{"formula": "LaCsS₂", "sg": "R3̄m", "case": "(0001) plane strained biaxially by +2%", "xc": "DFT-PBEsol", "min. optical phonon freq. at Γ (imag. as negative) [cm^-1]": 54.20}
{"formula": "MgSn7O8", "sg": "R3m", "xc": "DFT-r2SCAN", "V/N [Å3/atom]": 19.9}
{"formula": "Mn₂Cs₄O₅", "sg": "Cm", "xc": "PBE+U", "largest local magnetic moment (spin contribution) [μ_B]": 3.860}
{"formula": "Sn2Sb2Te5", "sg": "P-1", "case": "P-1 order with 50% unlike pairs", "xc": "PET-MAD-S 1.6 (machine-learned potential)", "V/N [Å3/atom]": 34.3}
{"formula": "InAuCs₂Br₆", "sg": "Fm3̄m", "xc": "DFT (LDA)", "V/N [Å3/atom]": 31.0}
{"formula": "Pb₄SSeTe₂", "sg": "Pmm2", "case": "(001) plane strained biaxially by +1.6%", "xc": "DFT-PBE", "remark": "doubtful", "minimum first-shell distance around S [Å]": 2.986}
{"formula": "Al₂Ga₃AsSb₄", "sg": "Imm2", "xc": "DFT-PBEsol", "ΔH_f [eV/atom]": -0.15}
{"formula": "NbTaN₂", "sg": "P6̄m2", "case": "ε = +3.6% along [11̄00], all other strain components zero", "xc": "DFT-PBE", "remark": "doubtful", "density of electronic states g(E) within roughly 0.2 eV on either side of the Fermi level [states/eV per atom]": 0.067}
{"formula": "cubic CdKF₃", "xc": "DFT-PBEsol", "min. optical phonon freq. at Γ (imag. as negative) [cm^-1]": -46.25}
{"formula": "Sb₂Se₃", "sg": "Immm", "measured": "Sb2Se3 (orthorhombic, Pnma): density 5.81 g/cm³", "xc": "DFT-PBEsol", "volumetric mass density [g/cm³]": 6.384, "average distance from each atom to its closest neighbor [Å]": 2.859, "cell length a [Å]": 3.891, "b [Å]": 5.817, "c lattice constant [Å]": 22.09, "average distance from the Se site to its 6 nearest neighbors [Å]": 2.939}
{"formula": "Zn₂Hg₂MgS₅", "sg": "Imm2", "xc": "MACE-MPA-0 (machine-learned potential)", "min. optical phonon freq. at Γ (imag. as negative) [cm^-1]": 28.60}
{"formula": "4H diamond (C)", "measured": "C (Fd-3m): volume 5.67 Å³/atom (303 K, diffraction)", "xc": "vdW-DF-C09", "V/N [Å3/atom]": 5.8}
{"formula": "WHfO₅", "sg": "C2", "xc": "DFT-PBEsol", "ΔH_f [eV/atom]": -2.74}
{"formula": "Al₅Ga₂As₇", "sg": "C2", "case": "(100) plane strained biaxially by +1.5%", "xc": "PET-OMat-S+D3(BJ) (machine-learned potential)", "strain energy per atom [meV/atom]": 3.850, "avg. in-plane stress (+ = tension) [GPa]": 1.750}
{"formula": "Zn₃Hg₂SeTe₄", "sg": "Imm2", "xc": "revPBE+D3", "V/N [Å3/atom]": 29.3}
{"formula": "AlInPSb", "sg": "R3m", "case": "uniaxial [112̄0] strain of +2%", "xc": "DFT-PBE", "remark": "without LO-TO splitting", "top zone-centre optical mode [cm^-1]": 398}
{"formula": "ScCu2GaO4", "sg": "P-3m1", "xc": "DFT-PBEsol", "remark": "without LO-TO splitting", "top zone-centre optical mode [cm^-1]": 744}
{"formula": "Mn₃HgTe₄", "sg": "P3̄m1", "xc": "DFT-PBE", "volumetric mass density [g/cm³]": 6.910, "average distance from each atom to its closest neighbor [Å]": 2.871, "cell length a [Å]": 4.092, "c lattice constant [Å]": 14.51, "average distance from the Hg site to its 8 nearest neighbors [Å]": 3.818}
{"formula": "Si₂GeO₆", "sg": "C222", "case": "under 2.5 GPa pressure", "xc": "DFT-PBEsol", "change in cell volume [%]": -2.082}
{"formula": "Au2AgSn", "sg": "P-6m2", "xc": "MS2", "remark": "doubtful: it includes the strain energy of another functional's geometry", "ΔH_f [eV/atom]": -0.01}
{"formula": "AlMn₆Si", "sg": "Pm3̄", "xc": "SevenNet-l3i5 (machine-learned potential)", "V/N [Å3/atom]": 11.3}
{"formula": "SnSi₃O₈", "sg": "Cmmm", "case": "lattice parameters set to SnGe₃O₈ values", "xc": "DFT-PBE", "average distance from each atom to its closest neighbor [Å]": 1.884, "average distance from the Si site to its 6 nearest neighbors [Å]": 1.913}
{"formula": "FeMgO₃", "sg": "R3̄", "case": "(0001) plane strained biaxially by +4.5%", "xc": "CHGNet 0.3.0 (machine-learned potential)", "V/N [Å3/atom]": 10.8}
{"formula": "ZnSe", "case": "free-standing 2D crystal", "xc": "DFT-HSE06", "theoretical direct gap E_g,dir [eV]": 2.164}
{"formula": "PtS", "sg": "P4₂/mmc", "case": "(100) plane strained biaxially by +3%", "xc": "DFT-r2SCAN", "min. optical phonon freq. at Γ (imag. as negative) [cm^-1]": 100.5}
{"formula": "Pb₂ZrHfBa₄O₁₂", "sg": "P4/mmm", "xc": "DFT-PBE", "V/N [Å3/atom]": 15.6}
{"formula": "PtIrMoW", "sg": "Pmm2", "xc": "DFT-PBE", "V/N [Å3/atom]": 15.2}
{"formula": "wurtzite AlN", "sg": "P63mc", "case": "+0.75% biaxial strain in the (0001) plane", "xc": "SevenNet-l3i5 (machine-learned potential)", "strain energy per atom [meV/atom]": 1.608, "avg. in-plane stress (+ = tension) [GPa]": 3.191}
{"formula": "Ag", "sg": "Fm-3m", "measured": "bulk modulus 101 GPa (fcc, 298 K)", "xc": "DFT-r2SCAN", "bulk elastic modulus [GPa]": 103}
{"formula": "BiGaO₄", "sg": "P3₁21", "xc": "PBE+D3(BJ)", "V/N [Å3/atom]": 15.7}
{"formula": "NbN", "sg": "P63mc", "xc": "DFT (LDA)", "remark": "doubtful: it includes the strain energy of another functional's geometry", "total-energy difference E − E_P63/mmc [meV/atom]": 448.0}
{"formula": "Al₇GaP₈", "sg": "R3m", "case": "(112̄0) plane strained biaxially by +2%", "xc": "DFT-PBEsol", "remark": "doubtful", "average electron effective mass [mₑ]": 0.34}